First-principles data

N12-SX run on Al2In3N2P3 (space group R3m, no. 160), -1.2% axial strain in the [1-100] direction finished: computed bandgap = 0.00 eV
PET-MAD-S 1.6+D3(BJ) (machine-learned potential) run on Li2RbF3 (space group I4/mmm, no. 139) finished: minimum optical phonon frequency ω_min at the Γ point (imaginary modes negative) = 121.6 cm-1, directionally averaged lattice thermal conductivity κL at 300 K = 4.258 W/m-K, average lattice thermal conductivity of the isotopically pure crystal at 300 K = 4.277 W/m-K
r²SCAN run on PtNiNb (space group C2/c, no. 15), (001) biaxial strain, ε = +4.5% finished: length of lattice vector a = 4.929 angstrom, lattice parameter b = 8.553 angstrom, cell parameter along the c axis = 4.647 angstrom, crystal density = 12.59 g/cc, nearest-neighbor distance averaged over all atoms = 2.702 angstrom, minimum distance from Pt to its nearest neighbors = 2.715 angstrom
HSE12 run on ZnAg2SiO4 (space group Pc, no. 7) finished: computed bandgap = 2.75 eV
GGA-PBEsol run on Zn3BeSe3Te (space group P3m1, no. 156) (remark: without LO-TO splitting) finished: highest optical phonon frequency at Γ = 507 cm-1
HSE06 run on SrBa2O3 (space group Cmcm, no. 63) finished: computed bandgap = 3.99 eV
DD-r²SCANH run on ScAlSb2S6 (space group R3m) finished: computed bandgap = 1.66 eV
PET-OMAD-S (machine-learned potential) run on Ga5FeHf (space group P4/mmm, no. 123), uniaxially strained by -3.6% along [100], zero transverse strain finished: elastic strain energy = 12.61 meV per atom, uniaxial tensile stress (negative in compression) = -7.526 GPa
r²SCAN run on V2CO (space group I41/amd, no. 141), cell parameters taken from Ti2CO finished: DOS near EF (about ±0.2 eV) = 0.956 states/eV per atom
WC run on K2SCl4 (space group I4/mmm, no. 139) finished: minimum optical phonon frequency ω_min at the Γ point (imaginary modes negative) = 50.41 cm-1
HSE06 run on Sc2Se3 (space group P21/m) finished: computed minimum direct band gap = 1.868 eV [measured: Sc2Se3 (Fddd): band gap 2.13 eV]
r²SCAN+SOC run on Cu2SrBaSb2 (space group Imm2, no. 44) finished: DOS near EF (about ±0.4 eV) = 0.176 states/eV per atom
HSE06 run on Al3PdRh2Zr3 (space group P-62m, no. 189) finished: computed bandgap = 0.00 eV
GGA-PBEsol run on AlGaB2P4 (space group Pm, no. 6) finished: directional harmonic mean hole mass ⟨1/mh*⟩⁻¹ = 0.300 mₑ, G_VRH = 75.54 GPa, E_VRH = 184.2 GPa, ν_VRH = 0.219, HV (empirical estimate) = 11.41 GPa
r²SCAN run on CoPt (space group P4/nmm) (remark: without LO-TO splitting) finished: highest optical phonon frequency at Γ = 208 cm-1
HSEsol run on GaZnTiIn (space group Pmmm, no. 47) finished: volume = 16.3 Å³/atom
GGA-PBEsol run on AlInSe3 (space group Cc, no. 9) finished: bulk modulus K = 29 GPa
PET-OMat-S (machine-learned potential) run on AlMg2AgO4 (space group I-42m, no. 121) finished: volume = 12.6 Å³/atom
AM05 run on Na2KSb (space group Fm-3m, no. 225) finished: volume = 29.1 Å³/atom
HSE06 run on wurtzite boron phosphide (space group P63mc, no. 186), biaxially strained by +2.25% in the (11-20) plane, cell otherwise fixed finished: nearest-neighbor distance averaged over all atoms = 1.973 angstrom, minimum distance from P to its nearest neighbors = 1.973 angstrom, maximum first-shell bond length around phosphorus = 2.017 angstrom
GGA-PBEsol run on AlCuPt2 (space group I4/mmm, no. 139) (remark: without LO-TO splitting) finished: highest optical phonon frequency at Γ = 289 cm-1
GGA-PBEsol run on YGa (space group Cmcm) (remark: doubtful) finished: average vF = 2.723 10⁵ m/s
LDA run on TlAgTe (space group Pnma, no. 62), biaxially strained by +1.6% in the (001) plane, cell otherwise fixed finished: computed minimum direct band gap = 0.570 eV
r²SCAN run on Pd7Co (space group I4/mmm, no. 139) finished: volume = 14.6 Å³/atom
r²SCAN+SOC run on InYSe2 (space group R-3m, no. 166) finished: volume = 28.6 Å³/atom
LDA run on Zr4HfS3Se7 (space group P3m1, no. 156) (remark: doubtful: the gap is so narrow that the bands may be inverted) finished: electron effective mass = 0.50 mₑ
GGA-PBEsol run on Cs2ThBr5I (space group I4mm) finished: volume = 40.0 Å³/atom
HSE06 run on Li6NCl3 (space group P-3m1, no. 164) finished: computed minimum direct band gap = 3.335 eV
r²SCAN+D3(BJ) run on 4H-gallium(II) selenide, +2% axial strain in the [1-100] direction finished: computed bandgap = 1.27 eV [measured: GaSe (P63mc): band gap 3.5 eV (film, 1 layer, 77 K, scanning tunnelling spectroscopy)]
r²SCAN run on PbMg2GeP4 (space group I-4, no. 82) finished: computed minimum direct band gap = 1.344 eV
PET-MAD-S 1.6 (machine-learned potential) run on Hf2ZrVN4 (space group P-6m2) finished: G_VRH = 174.8 GPa, E_VRH = 426.9 GPa, elastic tensor component C11 = 500.4 GPa, elastic tensor component C12 = 137.2 GPa, elastic tensor component C13 = 110.5 GPa, elastic tensor component C33 = 579.9 GPa
GGA-PBEsol run on ordered Sc0.75Al0.25N (space group Pm-3m, no. 221), under 10 GPa finished: computed minimum direct band gap = 0.206 eV